Calculated properties

Within DFT (PBE), a (101) film of LiMgN (approximately 12 Å thick) is found to have a theoretical band gap of 1.30 eV.
The (11-20) surface plane of AlO₃Y in R-3c, rhombohedral (film 8.0 angstroms in thickness) was studied in RPBE, where its theoretical band gap equals 3.99 eV.
The (010) surface of Ga2AlAs2Sb in Cm (6.3 Å film) was studied in DFT-LDA, where its theoretical band gap equals 0.23 eV.
Lu₄O₃S₃ in Pm, monoclinic was studied in DFT (PBE), where its theoretical band gap equals 2.17 eV.
The (010) surface plane of O₅Ta₂ in Cmmm, orthorhombic (film 6.6 angstroms in thickness) was studied in DFT (PBEsol), where its theoretical band gap equals 1.83 eV. As measured, bulk O5Ta2 (phase not stated) has a band gap of 4.0 eV.
Within PBE+rVV10L, rock-salt AgF is found to have a theoretical band gap of 0.00 eV. When it is measured, the band gap is 2.8 eV.
Cs₂F₆Ti in P-3m1, trigonal was studied in hybrid DFT (HSE06), where its theoretical band gap equals 7.09 eV.
The (11-20) surface plane of S₂TlY in R-3m, rhombohedral (film 5.9 angstroms in thickness) was studied in HSE06@PBE, where its theoretical band gap equals 1.87 eV.
PbCdTe2 in R3m was studied in PBE0@PBE, where its theoretical band gap equals 1.33 eV.
Within WC, the (010) surface plane of TiW in Cmmm, orthorhombic (film 4.5 angstroms in thickness) is found to have a theoretical band gap of 0.00 eV.
The (10-10) surface plane of CTi in P6₃/mmc, hexagonal (film 6.2 angstroms in thickness) was studied in DFT (PBEsol), where its theoretical band gap equals 0.00 eV.
Within DFT (PBEsol), wurtzite CdTe is found to have a theoretical band gap of 0.69 eV. In experiments on CdTe (P63mc), the band gap is 1.47 eV (film, UV-Vis absorption).
InAlSe3 in R3c was studied in HSE06@PBE, where its theoretical band gap equals 1.01 eV.
The (0001) surface plane of alpha-quartz O₂Si in P3₂21, trigonal (film 12.7 angstroms in thickness) was studied in HSE06@PBE, where its theoretical band gap equals 5.72 eV. Experimentally, bulk O2Si (α-quartz, P3121) has a band gap of 8.9 eV.
rock-salt AgCl in Fm-3m was studied in PW91, where its theoretical band gap equals 0.89 eV. In the lab, it shows a band gap of 3.2 eV (indirect).
The (10-10) surface plane of Hg₂Na in P6/mmm, hexagonal (film 17.9 angstroms in thickness) was studied in DFT (r2SCAN), where its theoretical band gap equals 0.00 eV. In the lab, bulk Hg2Na (hexagonal, P6/mmm) shows a band gap of 0 eV (a metal, no gap).
Within LAK, KPt₂Se₃ in R-3m, rhombohedral is found to have a theoretical band gap of 1.15 eV.
Within PBE0@PBE, a (110) film of InP (ca. 8 Å thick, outermost phosphorus exchanged for antimony) is found to have a theoretical band gap of 1.74 eV.
Within TPSS, C₃Nb₂V₃W in R3, rhombohedral is found to have a theoretical band gap of 0.00 eV.
Within HSE06@PBE, the (11-20) surface plane of CdPbSSe in R3m, rhombohedral (film 8.2 angstroms in thickness) is found to have a theoretical band gap of 1.90 eV.
Within DFT (r2SCAN), Na2CdSi in F-43m is found to have a theoretical band gap of 0.00 eV.
Within rSCAN, the (0001) surface of hcp Rh in P63/mmc (15.2 Å film) is found to have a theoretical band gap of 0.00 eV. Measurements on bulk Rh (Fm-3m) find a band gap of 0 eV (a metal, no gap).
The (11-20) surface of InAl2P3 in P3m1 (6.0 Å film) was studied in DFT (r2SCAN), where its theoretical band gap equals 0.86 eV.
1T-CrTe2 in P-3m1 was studied in DFT-LDA, where its theoretical band gap equals 0.00 eV.